{"formula": "ordered W0.75Mo0.25O3", "sg": "I4mm, #107", "xc": "DFT-LDA", "cell parameter a [Å]": 7.495, "c [Å]": 7.776, "ρ_calc [g/cm^3]": 6.382, "average nearest-neighbor distance ⟨dNN⟩ [Å]": 1.823, "shortest W–neighbor distance in the first coordination shell [Å]": 1.756, "maximum first-shell bond length around tungsten [Å]": 2.115}
{"formula": "CeTe", "sg": "Fm-3m", "case": "-0.75% biaxial strain in the (001) plane", "xc": "GGA-PBE", "electronic density of states near the Fermi level (within about 0.2 eV) [states/eV per atom]": 3.787, "⟨vF⟩ [10⁵ m/s]": 1.031, "near-EF spin polarization [%]": 74.76, "maximum local spin moment [μ_B]": 0.814, "experiment": "unstrained CeTe (NaCl structure, Fm-3m): ordered moment 0.2 μB (for Ce)"}
{"formula": "lithium nickel zirconium fluoride (LiNiZr2F11)", "sg": "C2/m, #12", "xc": "r²SCAN", "maximum local spin moment [μ_B]": 1.790}
{"formula": "strontium zirconium molybdenum oxide (Sr3ZrMoO7)", "sg": "I4mm, #107", "xc": "GGA-PBE", "mean atomic volume [Å³ per atom]": 14.6}
{"formula": "Mg2GeSnO6", "sg": "Cc, #9", "xc": "GGA-PBE", "mean atomic volume [Å³ per atom]": 13.2}
{"formula": "lacunar spinel V4GaS8", "sg": "F-43m, #216", "xc": "GGA-PBE", "mean atomic volume [Å³ per atom]": 17.7, "experiment": "volume 17.34 Å³/atom (diffraction)"}
{"formula": "sodium bismuth zirconium oxide (NaBiZr2O6)", "sg": "P4/mmm, #123", "xc": "GGA-PBE", "mean atomic volume [Å³ per atom]": 14.2}
{"formula": "Sr2ScS3F", "sg": "I4mm, #107", "xc": "GGA-PBE", "cell parameter a [Å]": 5.004, "c [Å]": 13.78, "ρ_calc [g/cm^3]": 3.228, "average nearest-neighbor distance ⟨dNN⟩ [Å]": 2.452, "shortest F–neighbor distance in the first coordination shell [Å]": 2.212, "maximum first-shell bond length around fluorine [Å]": 2.432}